DFT results

Calculations on cubic cesium hexabromoselenate(111) in Fm-3m (12.3 Å thick film) with r²SCAN yield a computed minimum direct band gap of 2.280 eV. With revTPSS, we obtain for a sheet of monoclinic ZrSn₃S₈ in C2/m (1 ML) a computed minimum direct band gap of 1.329 eV. Calculations on monoclinic TaNbO₅(010) in P2₁/m (3.9 Å thick film) with HSE06@PBE yield a computed minimum direct band gap of 4.771 eV. Experiment gives bulk Mo0.5W0.5S2 (alloy, 2H, P63/mmc) a smallest direct gap of 1.94 eV (80 K, reflectance spectroscopy). Calculations on a sheet of WMoS4 in Pmmn (1 layer) with HSE06@PBE yield a computed minimum direct band gap of 2.352 eV. As measured, bulk LiF (Fm-3m) has a band gap of 13.6 eV (direct, at zone centre). Calculations on cubic lithium fluoride(110) in Fm-3m (7.2 Å thick film) with HSE06@PBE yield a computed minimum direct band gap of 8.006 eV. Calculations on tetragonal LiBGeO₄ in I-4 with GGA-PBE yield a computed minimum direct band gap of 4.894 eV. Experimentally, bulk GeBi2Te4 (R-3m) has an optical gap of 0.23 eV (298 K). Calculations on a sheet of rhombohedral GeBi₂Te₄ in R3m (1 ML) with r2SCAN+rVV10 yield a computed minimum direct band gap of 0.774 eV. Calculations on rhombohedral Al₂NP(11-20) in R3m (3.5 Å thick film) with HSE yield a computed minimum direct band gap of 3.732 eV. In experiments on bulk BAs (F-43m), the smallest direct gap is 4.12 eV (298 K, ellipsometry). With HSE, we obtain for a sheet of hexagonal boron arsenide in P6₃/mmc (1 ML) a computed minimum direct band gap of 1.183 eV. As measured, bulk LiZnN (F-43m) has a band gap of 1.98 eV (photoacoustic spectroscopy). Calculations on the (110) surface of LiZnN in F-43m (7.0 Å film) with GGA-PBE yield a computed minimum direct band gap of 0.491 eV. Calculations on orthorhombic cadmium stannate(010) (15.2 Å thick film) with optB88-vdW yield a computed minimum direct band gap of 0.488 eV. Calculations on the (010) surface of YPb2VO6 in Amm2 (12.4 Å film) with vdW-DF yield a computed minimum direct band gap of 2.182 eV.